DFT results

DFT-PBE gives rhombohedral MgCdSTe [R3m] (+1% (11-20) biaxial strain) a strain perpendicular to the (11-20) plane of -0.818 %.

PBE+U predicts that tetragonal K2Fe2Zn4O7 [P42/mnm] has a max. atomic spin moment ms of 3.680 μB.

DFT-PBEsol predicts that monoclinic Ga4TeSe2S [Cm] (+2.4% (001) biaxial strain) has a theoretical Eg (direct) of 0.774 eV.

DFT-PBE predicts that monoclinic Na6ZnCd2 [C2/m] (remark: without LO-TO splitting) has a highest optical phonon frequency at Γ of 173 cm^-1.

DFT-PBEsol gives tetragonal LaRh2InBi [I4mm] a D_calc of 9.893 g/cm3, an average nearest-neighbor distance of 2.772 Å, an a-axis lattice constant of 4.442 Å, a lattice parameter c of 11.38 Å and an average distance from the La site to its 16 nearest neighbors of 3.535 Å.

DFT (r2SCAN) predicts that PdTe2 [P-3m1] (+3.6% biaxial strain in the (0001) plane) has a theoretical bandgap energy of 0.00 eV. In experiments on unstrained PdTe2 (P-3m1), the band gap is 0 eV (a metal, no gap).

HSE06@PBE predicts that alpha-HAlO2 has a theoretical bandgap energy of 7.85 eV.

DFT-PBE predicts that monoclinic GeSi3O8 [P2/m] (uniaxial ε_[100] = -2.4%, ε⊥ = 0) has a theoretical Eg (direct) of 3.993 eV.

PBE+D3(BJ) gives monoclinic BiVS4 [P2/m] (+2% (100) biaxial strain) an a-axis lattice constant of 5.176 Å, a unit-cell parameter b of 3.578 Å, a lattice parameter c of 6.716 Å, a D_calc of 5.193 g/cm3, an average nearest-neighbor distance of 2.430 Å and a shortest S nearest-neighbour distance of 2.336 Å.

DFT-PBEsol predicts that rhombohedral GeSi3C4 [R3m] (external pressure of 20 GPa) has a change in cell volume of -9.402 %.

PBE0@PBE predicts that CsNaCl2 [Cmcm] has a theoretical Eg (direct) of 6.869 eV.

DFT (LDA) gives hexagonal Cr3Ge2 [P-6m2] a C33 of 372.4 GPa, a C44 of 56.36 GPa, a ν (Hill average) of 0.350, a speed of sound (longitudinal, polycrystalline) of 6.318 km/s, a vt (polycrystal) of 3.038 km/s and a Debye characteristic temperature from elastic data of 430.1 K.